First-principles data

- Ga2Al2PAs3 (P-4m2): SCAN E_form -0.52 eV/atom
- fcc cobalt: DFT (LDA) (remark: doubtful) DOS near EF (about ±0.2 eV) 1.110 states/eV per atom, spin polarisation near the Fermi level -70.62 %, polycrystalline shear modulus in the Voigt-Reuss-Hill approximation 132.0 GPa, Young's modulus (Voigt–Reuss–Hill average) 343.0 GPa, elastic tensor component C11 390.6 GPa, elastic tensor component C12 232.0 GPa [experiment: Young's modulus = 199.7 GPa (β (fcc), 298 K), C11 = 225 GPa (298 K), C12 = 160 GPa (298 K); Co (P63/mmc): shear modulus = 75 GPa]
- Mo3Mn3Sn2 (Pm): DFT-PBEsol DOS near EF (about ±0.2 eV) 0.828 states/eV per atom
- KLaHf2O6 (I-42m), -1.5% uniaxial strain along [001]: MACE-MPA-0+D3(BJ) (machine-learned potential) (remark: without LO-TO splitting) highest Γ-point phonon frequency 791 1/cm
- PbSbAsO6 (P312), +2.4% biaxial strain in the (0001) plane: DFT-PBEsol ε⊥ (normal to the (0001) plane) -2.453 %
- RuRhBr6 (P-31m): PBE+D3(BJ) (remark: doubtful) DOS near EF (about ±0.2 eV) 0.475 states/eV per atom, spin polarisation near the Fermi level -84.43 %
- SrCuPt (Imma): SevenNet-0 (machine-learned potential) E_form -0.52 eV/atom
- Mn3Pd (Pmm2): DFT-r2SCAN DOS near EF (about ±0.2 eV) 1.169 states/eV per atom, mean magnitude of the group velocity on the Fermi surface 2.385 10⁵ m/s
- Li5AsO (F-43m): PBE0@PBE calculated band gap Eg 1.73 eV
- ordered SnS1.25Se0.75 (P3m1), -1.5% biaxial strain in the (0001) plane: PBEsol0 calculated minimum direct band gap 2.028 eV [experiment: unstrained SnS1.25Se0.75 (alloy, P-3m1): optical gap = 1.71 eV (300 K, piezoreflectance)]
- zinc blende boron nitride: MACE-MPA-0 (machine-learned potential) volume 6.0 A^3/atom [experiment: volume = 5.91 Å³/atom (diffraction)]
- CuGe2SnO5 (P3m1): rev-vdW-DF2 E_form -1.08 eV/atom
- Pd6Ge2Si (P-6), +1.5% biaxial strain in the (0001) plane: MACE-MPA-0 (machine-learned potential) volume 15.2 A^3/atom
- D019 Mg3Al: DFT-r2SCAN (remark: doubtful) DOS near EF (about ±0.2 eV) 0.462 states/eV per atom
- α-Sn (Fd-3m): optB88-vdW volume 37.3 A^3/atom [experiment: volume = 34.19 Å³/atom (diffraction)]
- ordered Ga0.5Al0.5P (R3m): DFT-PBE lowest ω_opt(Γ) (< 0 if imaginary) 93.96 1/cm